{"compound": "In5GaP6", "space_group": "No. 156", "method": "PET-OMat-S (machine-learned potential)", "elastic constant C44 [GPa]": 28.27}
{"compound": "GeHfO4", "space_group": "No. 164", "system": "ordered P3m1 structure with 38% unlike-atom pairs", "method": "DFT-PBEsol", "remark": "doubtful", "hole mass (harmonic mean over directions) [m_e]": 1.526}
{"compound": "FeB2", "space_group": "P6/mmm", "system": "+2.4% uniaxial strain along [0001]", "method": "DFT-PBEsol", "remark": "doubtful", "energy relative to the unstrained cell [meV/atom]": 3.130}
{"compound": "B1 LiCl", "system": "-1% isotropic strain within the (110) plane", "method": "PET-OMAD-S (machine-learned potential)", "remark": "without LO-TO splitting", "highest zone-center phonon frequency [cm⁻¹]": 223, "experimental value": "LiCl (Fm-3m): highest zone-centre phonon = 201 cm⁻¹ (film, far-infrared transmission)"}
{"compound": "WNb3", "space_group": "No. 123", "system": "+1.6% isotropic strain within the (100) plane", "method": "revPBE", "density of states within about 0.2 eV of the Fermi level [states/eV per atom]": 1.143, "energy relative to the unstrained cell [meV/atom]": 4.741, "mean in-plane stress, positive in tension [GPa]": 2.842}
{"compound": "Na3VAs2", "space_group": "No. 72", "method": "DFT-PBE", "formation energy [eV per atom]": -0.40}
{"compound": "Ag2PbSnO4", "space_group": "P-3m1", "system": "at 4 GPa", "method": "revPBE", "calculated band gap [eV]": 0.00}
{"compound": "KBiF4", "space_group": "Cmmm", "method": "RPBE", "lowest optical phonon at the zone centre (negative if imaginary) [cm⁻¹]": -43.72}
{"compound": "YSc2Ga2N5", "space_group": "No. 166", "method": "DFT-PBEsol", "elastic Debye temperature [K]": 587.0}
{"compound": "cubic HfO2", "method": "MACE-MPA-0 (machine-learned potential)", "volume [Å³ per atom]": 10.9, "experimental value": "volume = 11.15 Å³/atom (diffraction)"}
{"compound": "Sn3SSe2", "space_group": "No. 164", "system": "under 3 GPa pressure", "method": "DFT-PBEsol", "volume [Å³ per atom]": 24.1}
{"compound": "Ti2IrNiSi2", "space_group": "No. 31", "system": "-3% isotropic strain within the (100) plane", "method": "DFT-r2SCAN", "longest distance from Ir to its first shell of neighbours [Å]": 2.362, "strain normal to the (100) plane [%]": 2.992}
{"compound": "W2MoS6", "system": "free-standing 2D crystal, +0.5% equibiaxial in-plane strain", "method": "DFT-PBEsol", "energy relative to the unstrained cell [meV/atom]": 0.649, "mean in-plane stress, positive in tension [N/m]": 0.890}
{"compound": "InBAsSb", "space_group": "No. 25", "method": "MACE-MPA-0 (machine-learned potential)", "lowest optical phonon at the zone centre (negative if imaginary) [cm⁻¹]": 60.53}
{"compound": "V6AlIn", "space_group": "No. 200", "method": "SevenNet-l3i5 (machine-learned potential)", "formation energy [eV per atom]": -0.01}
{"compound": "LaAl2TiO6", "space_group": "No. 156", "method": "r2SCAN+rVV10", "density of states within about 0.2 eV of the Fermi level [states/eV per atom]": 0.211}